wurtzite SiGe, under 4 GPa by HSE06 => computed minimum direct energy gap 1.210 eV
Ca2SnTe3 (Immm) by N12-SX => computed minimum direct energy gap 1.629 eV
Li2SiSe3 (Cc) by HSE06 => computed minimum direct energy gap 3.578 eV
Cu2HgSiS4 (Pc), +1.5% shear strain between [001] and [010] by CAM-B3LYP => computed minimum direct energy gap 4.774 eV
barium fluorosilicate (BaSiF6) (R-3m), uniaxial strain ε = +2% along [0001] by HISS => computed minimum direct energy gap 11.31 eV, energy relative to the unstrained structure 1.679 meV atom⁻¹, σ (uniaxial, tension positive) 1.960 GPa
yttrium niobate (YNbO4) (P2/c) by PBEsol => computed minimum direct energy gap 3.734 eV; vs experiment: YNbO4 (monoclinic fergusonite, C2/c): band gap 4.56 eV (powder, 300 K, diffuse reflectance)
zinc telluride (ZnTe) by GW (G₀W₀@r2SCAN) => computed minimum direct energy gap 2.452 eV; vs experiment: band gap 2.26 eV (bulk)
ZrSe2 (R-3m), -0.75% biaxial strain in the (0001) plane by BEEF-vdW => computed minimum direct energy gap 1.106 eV; vs experiment: unstrained ZrSe2 (P-3m1): smallest direct gap 1.61 eV
BaCuYSe3 (P2_1/m), cell parameters taken from BaCuBiSe3 by HSEsol => computed minimum direct energy gap 1.480 eV
SiGeS4 (I4_1/a) by RS-DDH => computed minimum direct energy gap 2.925 eV
rock-salt calcium telluride (Fm-3m), -3.6% equibiaxial strain in (001) by PBEsol0 => computed minimum direct energy gap 3.926 eV
Zn3In2O6 (R3m), -1.5% equibiaxial strain in (0001) by r2SCAN0 => computed minimum direct energy gap 3.339 eV, energy relative to the unstrained structure 6.175 meV atom⁻¹, mean biaxial stress (tension positive) -5.425 GPa; vs experiment: unstrained Zn3In2O6 (lamellar, wurtzite-type ZnO slabs interspersed with InO3 lamella, R-3m): band gap 2.6 eV
CuBC4N4 (P-43m), -0.8% biaxial strain in the (001) plane by evGW@r2SCAN => computed minimum direct energy gap 6.477 eV
zinc-blende beryllium selenide (F-43m), +3% equibiaxial strain in (001) by DD-r2SCANH => computed minimum direct energy gap 5.485 eV; vs experiment: unstrained BeSe (zincblende, F-43m): smallest direct gap 5.5 eV (direct gap at zone centre)
NaBiSSe (R3m) by GW (G₀W₀@HSE06) => computed minimum direct energy gap 2.335 eV
palladium diarsenide (PdAs2) (C2/c) by HSE06 => computed minimum direct energy gap 0.932 eV
In2GaP3 (I-4m2), -2.25% biaxial strain in the (001) plane by DD-r2SCANH => computed minimum direct energy gap 1.721 eV
LaCuSnS3 (Ama2), cell parameters taken from YCuSnS3 by HSE06 (remark: doubtful: a control may not isolate what it is meant to, or may not be quite as described) => computed minimum direct energy gap 2.066 eV
Zn2OS (I-42d), -2.4% equibiaxial strain in (100) by HSE06 => computed minimum direct energy gap 2.576 eV
InAlPAs (P3m1), under +1.5% shear between [1-100] and [0001] by LDA+SOC => computed minimum direct energy gap 0.580 eV
CaTl2I4 (C2/m), -3.6% uniaxial strain along [010] by HSE06 => computed minimum direct energy gap 3.619 eV
alpha-zinc chloride by HSE06 => computed minimum direct energy gap 5.465 eV
Ag2GeS3 (Cc), -1% equibiaxial strain in (010) by MGGAC => computed minimum direct energy gap 1.425 eV; vs experiment: unstrained Ag2GeS3 (Cmc21): smallest direct gap 2.13 eV (powder, UV-vis diffuse reflectance)
Pb3SnS4 (Amm2) by HSE06 => computed minimum direct energy gap 1.450 eV
InAl4Sb5 (I-4) by r2SCAN => computed minimum direct energy gap 1.617 eV
SnSi2 (I4_1/amd), (001)-plane biaxial strain: -2.25%, cell clamped out of plane by HSE06 => computed minimum direct energy gap 0.660 eV
CsCdInBr2Cl4 (C2), on the lattice of CsZnInBr2Cl4 by HSE06 => computed minimum direct energy gap 4.642 eV
indium monotelluride (InTe) (R-3m), -1.6% equibiaxial strain in (0001) by PBE0 => computed minimum direct energy gap 1.806 eV; vs experiment: unstrained InTe (I4/mcm): band gap 0.22 eV (polycrystal, optical absorption)
Ga3AlSb3As (Cm) by MS2 (remark: doubtful: the gap is so narrow that the bands may be crossed or inverted) => computed minimum direct energy gap 0.137 eV
BaTiO3 (C2221) by LDA+U => computed minimum direct energy gap 2.257 eV; vs experiment: BaTiO3 (tetragonal, P4mm): smallest direct gap 3.13 eV (single crystal, 298 K, from k^2 extrapolation, optical absorption edge)
rubidium hexafluorotantalate (RbTaF6) (Fm-3m) by evGW0@r2SCAN => computed minimum direct energy gap 11.97 eV
MgGeN2 (I-42d), -1.2% biaxial strain in the (110) plane by M06-SX => computed minimum direct energy gap 4.525 eV; vs experiment: MgGeN2 (Pna21): band gap 4.28 eV (film, optical transmittance)